LAK run on L12 Cu3Ag, using the PdCu3 cell parameters finished: calculated band gap Eg = 0.00 eV
LDA run on PbY2CdO6 (space group R3, no. 146) finished: calculated band gap Eg = 1.73 eV
r2SCAN+D3(BJ)+SOC run on Sn2Pt (space group Pnnm, no. 58) finished: calculated band gap Eg = 0.00 eV
WC run on AlB2-type TiB2 (space group P6/mmm, no. 191), uniaxial [11-20] strain of -2.25%, laterally clamped finished: calculated band gap Eg = 0.00 eV; vs observed: unstrained TiB2 (P6/mmm): band gap = 0 eV (a metal, no gap)
DD-RSH-CAM run on polar orthorhombic HfO2 (space group Pca21, no. 29), +2% biaxial strain parallel to (100) finished: calculated band gap Eg = 6.97 eV; vs observed: HfO2 (phase not stated): band gap = 6.0 eV (gate dielectric)
HSE06 run on CoRuTa6 (space group Pm-3, no. 200) finished: calculated band gap Eg = 0.00 eV
HSE06 run on Fe4AsP3Te4 (space group P1, no. 1) finished: calculated band gap Eg = 1.83 eV
evGW0@PBEsol run on orthorhombic perovskite ScLaO3, -0.8% biaxial strain parallel to (001) finished: calculated band gap Eg = 7.17 eV; vs observed: unstrained ScLaO3 (Pnma): band gap = 6.0 eV (onset of optical conductivity)